First-principles data

According to r²SCAN+rVV10, HfAuIn (space group No. 187) (remark: doubtful) has a DOS near E_F (about ±0.4 eV) of 0.433 states/eV per atom.

At the r²SCAN-L level, an Au_Pd center in Ta₃Pd₂ (space group No. 139) (Au doping level: 10%) shows a DOS near E_F (about ±0.4 eV) of 0.716 states/eV per atom.

According to DFT (LDA), Hf₆CuTe₂ (space group No. 189) has a theoretical bandgap of 0.00 eV.

According to DFT-PBEsol, a neutral Hᵢ center in Ca₂Ir₄ZnGa₃ (space group No. 115) (cell size N_atoms = 40) has a DOS near E_F (about ±0.4 eV) of 0.391 states/eV per atom.

According to HSE06+D3, a sheet of NbS2H (space group R3m) (1 layer) has a CBM depth below vacuum of 3.94 eV.

According to DFT-PBEsol, a Sn_Si center (site 4 of 4) in WSi₄C₅ (space group No. 160) (1 out of 16) (remark: doubtful: the cells may differ in a second way, such as a distortion that only some of them made, so their differences needn't come from the stated change) has a DOS near E_F (about ±0.4 eV) of 0.235 states/eV per atom.

At the DFT-HSE06 level, a neutral Cl interstitial in Cs2BiCl5 (space group I4mm) (32-atom cell) shows a theoretical largest E_g near the Fermi energy of 3.233 eV, a theoretical gap between the highest occupied and lowest unoccupied levels of 0.897 eV, a net magnetic moment of the simulation cell (spin only) of 1 μB and a largest atomic spin magnetic moment of 0.173 μB.

According to r²SCAN+D3(BJ), a Se_Cl center (next to 1 Au) in Cs₂CuAuCl₆ (space group No. 139) (1 out of 18) has a theoretical largest E_g near the Fermi energy of 1.315 eV and a theoretical gap between the highest occupied and lowest unoccupied levels of 0.208 eV.

At the DFT-r2SCAN level, the (010) surface of Li₃SbO₄ (lithium orthoantimonate) (space group No. 13) (12.2 Å thick film) shows a CBM depth below vacuum of 4.18 eV.

According to DFT-PBEsol, Co4PtNi4 (space group I4/mmm) has an incompressibility of 241 GPa.

According to PBEsol+DMFT, TiAu₄ (space group No. 87) has a largest local d moment surviving at long times in the paramagnet of 0.357 μB, a max. instantaneous d moment of 1.686 μB and a quasiparticle mass enhancement factor m*/m_b of 1.300.

According to DFT-r2SCAN, Al substituting for Pd in TaPd (space group P4/nmm) (1 in 16) has a DOS near E_F (about ±0.4 eV) of 0.642 states/eV per atom.

At the DFT-PBEsol level, Ca₄FeO₅(100) (space group No. 87) (11.0 Å thick film) shows a surface energy per unit area of 0.98 J/m^2.

At the SevenNet-l3i5 (machine-learned potential) level, chalcopyrite ZnSiAs2 (space group I-42d) shows an E_f of -0.20 eV atom⁻¹. As measured, it has a formation enthalpy of -92.9 kJ/mol.

According to DFT (LDA), a neutral V_In center in Y₆In₂NO (space group No. 225) (cell size N_atoms = 40) has a DOS near E_F (about ±0.4 eV) of 0.617 states/eV per atom.

At the DFT-HSE06 level, ordered MgS₀.₂Se₀.₈(010) (space group No. 71) (10.8 Å thick film) shows an avg. NN distance r_NN of 2.636 Å, a geometric slab thickness excluding atomic radii of 8.415 Å and a separation of the closest pair of atoms of 2.517 Å.

At the DFT-r2SCAN level, a neutral V_Ba center in BaSrSi (space group No. 216) (24-atom cell, chemical potentials of the pure elements) shows an E_form of 2.44 eV.

According to rVV10, a neutral V_Cl center (site 2 of 2) in ordered MnClBr₀.₅I₀.₅ (space group No. 8) (24-atom cell, chemical potentials of the pure elements) has an E_form of 3.44 eV.

At the DFT-r2SCAN level, a Fe_Rh center in MgRhPtAl (space group No. 216) (1 out of 8) (remark: doubtful) shows a DOS near E_F (about ±0.4 eV) of 0.326 states/eV per atom.

According to N12, the (10-10) surface of MgScPt (space group P-62m) (18.4 Å film) has a DOS near E_F (about ±0.2 eV) of 0.801 states/eV per atom.

According to DFT-r2SCAN, La₆ZnIn(100) (space group No. 139) (10.6 Å thick film) has a surface energy per unit area of 0.69 J/m^2.

At the r²SCAN+rVV10 level, a neutral Moᵢ center in ordered W₀.₇₅Mo₀.₂₅S₀.₅Se₁.₅ (space group No. 187) (cell size N_atoms = 36) shows a largest displacement magnitude among host-lattice atoms of 1.040 Å.

According to DFT-HSE06, SrZrSb₂O₈ (space group No. 65) (remark: doubtful: two programs disagree under PBEsol) has an E_f of -2.14 eV atom⁻¹.

According to PET-OMAD-S (machine-learned potential), Y₂Sc₂Ge₂N(100) (space group No. 139) (6.4 Å thick film) has a surface energy per unit area of 1.45 J/m^2.

At the HSEsol level, In₂TiF₆(010) (space group No. 12) (15.0 Å thick film) shows a theoretical minimum direct energy gap of 2.343 eV.

According to r²SCAN+SOC, a neutral Te_Bi center (site 2 of 2) in Ba₈Bi₅Te (space group No. 82) (28-atom cell, chemical potentials of the pure elements) (remark: doubtful: it includes the strain energy of another functional's geometry) has an E_form of -1.95 eV.

According to DFT-PBEsol, a Mn_Cu center in SrYCuSe₃ (space group No. 63) (1 out of 6) (remark: doubtful: the moment doesn't fit the electron count, so bands are partly filled on this k-mesh) has a net magnetic moment of the simulation cell (spin only) of 4.215 μB and a largest atomic spin magnetic moment of 3.576 μB.

According to PET-OMat-S (machine-learned potential), CaPd₂Sb(001) (space group No. 62) (9.1 Å thick film) has a surface energy per unit area of 0.83 J/m^2.

According to DFT-PBEsol, GdAlO3 perovskite (space group Pnma) has an average volume per atom of 10.3 A^3/atom. Experiment gives GdAlO3 (Pnma) a volume of 10.38 Å³/atom (295 K, diffraction).

At the r²SCAN+rVV10 level, ordered Si₀.₅Sn₀.₅(110) (space group No. 199) (10.1 Å layer with hydrogen surface passivation) shows a CBM depth below vacuum of 4.25 eV.

According to r²SCAN+SOC, ordered W₀.₁Mo₀.₉(110) (space group No. 123) (6.6 Å thick film) (remark: doubtful: it includes the strain energy of another functional's geometry) has a surface energy per unit area of 3.15 J/m^2.

According to DFT-HSE06, a (100) film of MgZrSb (about 11 Å thick (on the ordered crystal's own axes), with Cd for the outermost Mg) has a theoretical bandgap of 0.00 eV.